First-principles data

Ti2N2O (Cmc21)
functional: LDA
effective mass of electrons: 0.90 m_e

PtFe4 (R-3m), on the lattice of Fe4Co
functional: PBEsol
electronic density of states near the Fermi level (within about 0.2 eV): 0.953 states/eV per atom
spin polarisation in the vicinity of the Fermi level: -26.07 %
maximum local spin moment: 2.550 Bohr magnetons

LiOH (P4/nmm)
functional: GW (G₀W₀@PBE)
theoretical lowest direct bandgap: 7.476 eV

Sc2GeSb2Se7 (P-3m1)
functional: HSEsol
theoretical band-gap energy: 0.67 eV

Pb2Hg3S5 (I-4m2)
functional: optB86b-vdW
theoretical lowest direct bandgap: 0.577 eV

SnSiGe2 (R3m)
functional: PBE
cell volume per atom: 26.1 Å3/atom

ordered PbZr0.5Ti0.5Se3 (Cm)
functional: GW (G₀W₀@PBE)
theoretical lowest direct bandgap: 1.355 eV

In3AlO6 (R3), +1.6% biaxial strain in the (0001) plane
functional: LDA
remark: doubtful
strain energy: 6.592 meV per atom

Ni5PdCoFe7 (P4mm)
functional: WC
net spin moment: 1.64 μB/atom

KSb2 (Fd-3m), on the lattice of KBi2
functional: LAK
remark: doubtful
electronic density of states near the Fermi level (within about 0.2 eV): 0.849 states/eV per atom

Ga2InPAs2 (P3m1)
functional: HSE06
theoretical lowest direct bandgap: 0.603 eV

chalcopyrite AlAgSe2 (I-42d), -4.5% biaxial strain in the (100) plane
functional: PBE+D4
remark: without LO-TO splitting
highest phonon wavenumber at q = 0 (without LO–TO splitting): 377 cm⁻¹

rock salt CsF, at 2 GPa
functional: r2SCAN
cell volume per atom: 25.5 Å3/atom
experimental value: CsF (Fm-3m) at ambient pressure: volume = 27.11 Å³/atom (diffraction)

ordered Zr0.25Ti0.75Si (Pm)
functional: PBEsol
electronic density of states near the Fermi level (within about 0.2 eV): 0.305 states/eV per atom

GeSSe, sheet, +2% biaxial strain in its plane
functional: PBE
strain energy: 7.728 meV per atom
mean in-plane 2D stress (positive = tensile): 1.839 N/m

ordered Si0.5Ge0.3Sn0.2 (R3m), +1.5% biaxial strain in the (0001) plane
functional: r²SCAN+rVV10
electronic density of states near the Fermi level (within about 0.2 eV): 0.032 states/eV per atom

Ba3Sc2S6 (I4/mmm)
functional: PET-OMAD-S (machine-learned potential)
cell volume per atom: 26.8 Å3/atom

rutile TiO2, -0.75% biaxial strain in the (001) plane
functional: PBE
cell volume per atom: 10.5 Å3/atom
experimental value: unstrained TiO2 (P42/mnm): volume = 10.38 Å³/atom (diffraction)

YGa2AlN4 (Pm)
functional: LDA
remark: doubtful: it includes the strain energy of another functional's geometry
ΔEf: -1.34 eV atom⁻¹

FeLi2Te2 (P-4m2), spins alternating (001) planes
functional: r2SCAN
maximum local spin moment: 3.466 Bohr magnetons

Ni2Pd4Fe3Si3 (P-3m1), on the lattice of Fe3Co4Ni2Si3
functional: AM05
remark: doubtful: the average over energy may be far from the value at the Fermi level itself, and can even change the other way
electronic density of states near the Fermi level (within about 0.4 eV): 0.755 states/eV per atom

Pt3Cu (Pmmm), -1.2% uniaxial strain along [001]
functional: MEAM (force field)
strain energy: 0.992 meV per atom
uniaxial stress σ (positive in tension): -1.900 GPa

PbRb2O3 (Cmc21), -3% biaxial strain in the (001) plane, other dimensions held
functional: PBE
half-trace of the in-plane stress tensor (compression negative): -2.969 GPa

SnMn3N (R-3m), +0.5% biaxial strain in the (0001) plane
functional: LAK
theoretical band-gap energy: 0.00 eV